Simulation summary

* defect chalcopyrite mercury gallium selenide, -2% equibiaxial strain in (110): DFT-PBEsol harmonic average of the effective mass of holes over crystal directions 0.201 m₀, strain-induced change in total energy 5.168 meV per atom, ⟨σ∥⟩ (tension positive) -1.548 GPa
* SnGeSi12 (R3m): PET-MAD-S 1.6 (machine-learned potential) V/N 21.3 Å³ per atom
* Al3FeCo2Ni2 (I4mm), under uniaxial strain of +1.6% in the [100] direction: DFT-PBE mean density of states in a window of roughly ±0.2 eV centred on EF 0.503 states/eV per atom, spin polarization near the Fermi level -13.11 %, largest local magnetic moment (spin contribution) 2.776 μB
* In4TeSe2S (P3m1), 0% unlike-species pairs, P3m1 ordering: PBE+D3(BJ) V/N 30.1 Å³ per atom
* dwornikite (H2NiSO5): DFT-PBE magnetization M 0.22 μB/atom
* ZrTaNb2N4 (P3m1): DFT (LDA) calculated VBM–CBM gap 0.00 eV
* Si2GeO6 (C2), under uniaxial strain of -1% in the [010] direction: rigid-ion Morse (force field) V/N 13.6 Å³ per atom
* Na2TaNbO6 (R3): MACE-MPA-0+D3(BJ) (machine-learned potential) lowest optical phonon frequency at Γ (imaginary shown as negative) 135.4 cm-1
* LiMoSe2 (R-3m): DFT (r2SCAN) calculated density 6.052 g/cm3, mean nearest-neighbour (NN) spacing 2.616 Å, cell parameter a 3.471 Å, c 20.58 Å, average distance from the Se site to its 6 nearest neighbors 2.638 Å
* LaLuO3 (C2/m): DFT (r2SCAN) calculated VBM–CBM gap 4.28 eV [measured: LaLuO3 (Pnma): optical gap = 5.6 eV (at an unstated temperature, on a single crystal)]
* ordered In0.4Ga0.6N (R3m): DFT (LDA) conduction-band effective mass 0.07 m₀
* PtCo2NiSi8 (C2/m): DFT (LDA) calculated VBM–CBM gap 0.00 eV
* Sr2PbSn3O9 (P4/mmm), pressure: 4 GPa: LAK harmonic average of the effective mass of holes over crystal directions 1.439 m₀
* Li2TaNbO6 (R3), -2% equibiaxial strain in (0001): HSE06@PBE calculated direct band gap 5.520 eV
* Co3Ni2Si10 (C2/m): MACE-MPA-0 (machine-learned potential) V/N 13.1 Å³ per atom
* beta-indium monoselenide (P6_3/mmc): MACE-MPA-0+D3(BJ) (machine-learned potential) (remark: without LO-TO splitting) top zone-centre optical mode 222 cm-1 [measured: highest zone-centre phonon = 227 cm⁻¹ (micro-Raman at room temperature)]
* AlI3 (aluminium iodide), 2D slab, +3% in-plane biaxial strain: DFT-PBEsol valence band maximum below the vacuum level 6.41 eV
* AuCuSn8 (C222), +1% uniaxial strain along [010]: DFT-PBE calculated VBM–CBM gap 0.00 eV
* MoNb5N6 (P-6m2): DFT-PBE calculated density 8.400 g/cm3, mean nearest-neighbour (NN) spacing 2.199 Å, cell parameter a 2.973 Å, c 16.65 Å, average distance from the Mo site to its 6 nearest neighbors 2.178 Å
* MnFeP2 (Cm): DFT-PBEsol magnetization M 0.12 μB/atom
* Sc2ZrAs2Se2 (Pmmm), +2% equibiaxial strain in (001): DFT (r2SCAN) mean density of states in a window of roughly ±0.2 eV centred on EF 0.351 states/eV per atom
* naquite (iron monosilicide), +1% equibiaxial strain in (111): DFT (LDA) strain-induced change in total energy 3.379 meV per atom, ⟨σ∥⟩ (tension positive) 5.088 GPa
* HgInAlTe4 (I-4): PBE+D3 harmonic average of the effective mass of holes over crystal directions 0.215 m₀
* ZrN (zirconium mononitride) (P6_3/mmc): DFT-PBEsol (remark: without LO-TO splitting) top zone-centre optical mode 640 cm-1
* LiInNCl (R3m): optB88-vdW conduction-band effective mass 0.16 m₀
* PbHgS2 (R-3m), pressure: 6 GPa: DFT (LDA) volumetric strain -6.552 %
* In3AlB2N6 (Cm), at 5 GPa: DFT-PBEsol harmonic average of the effective mass of holes over crystal directions 0.429 m₀
* SiO2 (silicon dioxide) (Fddd), -0.5% equibiaxial strain in (001): BLYP calculated VBM–CBM gap 5.53 eV [measured: unstrained SiO2 (quartz, P3121): band gap = 9.0 eV (approximate)]
* Li16Sb2N8O (R-3): DFT-PBE conduction-band effective mass 0.43 m₀
* hexagonal boron nitride, pressure: 4.5 GPa: GFN1-xTB (tight binding) conduction-band effective mass 0.49 m₀
* PdCo3 (R-3m), under biaxial strain of -2.25% in the (0001) plane, other dimensions fixed: DFT-PBE magnetization M 1.32 μB/atom
* HfTiTaN3 (P3m1): DFT (LDA) mean density of states in a window of roughly ±0.2 eV centred on EF 0.371 states/eV per atom